DFT results

We ran a learned potential, on a structure that the potential relaxed and DFT didn't on NaBe2NbO5 [R3m] and found that its MLIP-relaxed volume (no DFT relaxation) is 9.94 A^3/atom, its ΔE_f with both energy and relaxation from an ML potential instead of DFT is -2.788 eV atom⁻¹ and its machine-learned force field energy above the hull of competing phases (MLFF-optimised geometry, not optimised by DFT) is 126 meV per atom.
Experiment gives TlF3 (Pnma) a volume of 12.40 Å³/atom (diffraction) and a formation enthalpy of -136.9 kcal/mol, or -1.484 eV/atom (298 K). When TlF3 [R-3c] is calculated with a learned potential, on a structure that the potential relaxed and DFT didn't, the MLIP-relaxed volume (no DFT relaxation) is 15.16 A^3/atom, the ΔE_f with both energy and relaxation from an ML potential instead of DFT is -1.845 eV atom⁻¹ and the machine-learned force field energy above the hull of competing phases (MLFF-optimised geometry, not optimised by DFT) is 34 meV per atom.